When LaNiCu₂ in R3m is calculated with r2SCAN+rVV10, the volume is 17.7 A^3/atom.

When VNbO₄ in I4₁/a is calculated with r2SCAN, the net magnetization is 0.33 μB per atom.

We ran SevenNet-0 (machine-learned potential) on Y5SnSe4 in I4/m and found that its second-order elastic constant C11 is 133.6 GPa, its second-order elastic constant C12 is 48.92 GPa, its second-order elastic constant C13 is 29.88 GPa, its second-order elastic constant C33 is 162.2 GPa and its second-order elastic constant C44 is -6.09 GPa.

We ran r2SCAN+D3(BJ)+SOC on LaScSe₂(112̄0) in R3̄m (4.0 Å film) and found that its workfunction is 2.67 eV.

When neutral V_{Yb} in YbPt₂B in P6₂22 (36-atom cell) is calculated with rev-vdW-DF2, the density of states N(E) averaged over approximately E_F ± 0.4 eV is 0.387 states/eV per atom.

When Ni2SeTe2 in P-1 is calculated with SevenNet-0 (machine-learned potential), the volume is 20.8 A^3/atom.

We ran r2SCAN on Sn_{Bi} in BiCrS₃ in P1̄ (1 in 6) (remark: doubtful: the moment doesn't fit the electron count, so bands are partly filled on this k-mesh) and found that its net μ_spin per cell is 17.14 Bohr magnetons and its maximum local spin moment is 2.945 Bohr magnetons.

We ran r2SCAN on Sc3Sn3Si2 in P-62m (remark: doubtful: the cell and its end members may not have kept one structure) and found that its ΔH_mix relative to Sc₃Si₅ (P6̄2m) and Sc₃Sn₅ (P6̄2m) is 17.75 meV atom⁻¹.

We ran MACE-MPA-0 (machine-learned potential) on neutral V_{Nb} (site 1 of 4) in TiNb₄TaC₆ in P1 (36-atom cell, from the pure elements) and found that its E_f is 4.94 eV.

When Al substituting for Si (9-fold site) in Y3Pt2Si3 in Cmcm (1 in 18) is calculated with PBEsol, the density of states N(E) averaged over approximately E_F ± 0.4 eV is 0.448 states/eV per atom.

We ran PET-MAD-S 1.6 (machine-learned potential) on CuGaSe₂ in I4̄2m and found that its Hill shear modulus is 9.27 GPa, its Young's modulus (Voigt–Reuss–Hill average) is 25.30 GPa, its second-order elastic constant C11 is 58.02 GPa, its second-order elastic constant C12 is 41.04 GPa, its second-order elastic constant C13 is 14.63 GPa and its second-order elastic constant C33 is 39.07 GPa.

We ran r2SCAN-L on a neutral O interstitial in CsNaHgF6 in P312 (27-atom cell, from the pure elements) (remark: doubtful: it includes the strain energy of another functional's geometry) and found that its E_f is 0.65 eV.

When In₂S₂Se in C2/c is calculated with PBEsol, the Debye temperature from elastic wave velocities is 240.4 K.

When a neutral Sb-on-S antisite (site 3 of 4) in a sheet of Sb6S4Se2Te3 (30-atom cell) is calculated with PBEsol (remark: doubtful), the workfunction is 4.97 eV.

We ran rVV10 on 1T-VS₂ in P3̄m1 and found that its lattice parameter a is 3.243 Å and its lattice parameter c is 5.819 Å. When it is measured, a = 3.23 Å.

We ran PBEsol on the (001) surface of VIr2 in I41/amd (11.5 Å film) and found that its specific surface energy is 3.62 J/m².